First-principles data

Crystal, Space group, System, Method, Remark, Result, lab value
Be2BrCl3, C2, -, HSE06, -, theoretical direct band gap 7.48 eV; crystal density 2.46 g/cc; energy above the convex hull of competing phases 31 meV atom⁻¹, -
niobium ditelluride (NbTe2), R-3m, -, r2SCAN+rVV10, -, crystal density 6.98 g/cc; energy above the convex hull of competing phases -50 meV atom⁻¹; E_coh per atom 4.47 eV atom⁻¹; density of states at the Fermi energy 0.36 per eV per atom, NbTe2 (C2/m): density = 7.62 g/cm³
tetragonal bismuth oxybromide, P4/nmm, -, a fit to the RPA's screening (on r2SCAN's bands), -, screening wave vector 1.27 Å⁻¹, -
cesium manganese bromide (CsMnBr3), P63/mmc, bands: r2scan, constrained RPA (on r2SCAN's bands without spin), -, "cRPA Hubbard U for the frontier d bands 4.6 eV; on-site exchange interaction J of the frontier d bands in the constrained random-phase approximation 0.50 eV; U/W (cRPA, frontier d bands) 1.79; ratio (cost of electron transfer between two ions)/(orbital broadening by hopping) 6.59", -
L12 YPt3, Pm-3m, -, PBE, -, G 71.2 GPa; Young modulus 188 GPa, -
Co4P, P-421c, -, r2SCAN, -, largest site-resolved magnetic moment 1.63 Bohr magnetons; magnetization 1.30 T; absolute DOS spin polarization at EF 65 %; energy gain of the FM state over the most stable alternative spin configuration 119 meV per magnetic atom, -
GdZrNbB6, P63/mmc, -, r2SCAN, -, largest site-resolved magnetic moment 6.93 Bohr magnetons; magnetization 0.86 T; absolute DOS spin polarization at EF 13 %; energy gain of the FM state over the most stable alternative spin configuration 3 meV per magnetic atom, -
SmPaO4, I41/amd, -, r2SCAN, -, cell volume per atom 13.3 Å³ per atom, -
FeVMoO7, R3, -, r2SCAN+U, -, largest site-resolved magnetic moment 3.99 Bohr magnetons; magnetization 0.00 T; energy gain of the FM state over the most stable alternative spin configuration -5 meV per magnetic atom, "FeVMoO7 (P-1): ordered moment = 4 μB (for Fe, at 4 K, by neutron diffraction)"
Li6MgMoO6F2, Fm-3m, -, r2SCAN, -, cell volume per atom 8.3 Å³ per atom, -
Ge3SiO8, Cmmm, -, r2SCAN, -, enthalpy of formation -2.07 eV atom⁻¹, -
CaLaNiO4, I4mm, -, r2SCAN+rVV10, the magnetic order is undecided, magnetic moment per atom 0.14 Bohr magnetons per atom, -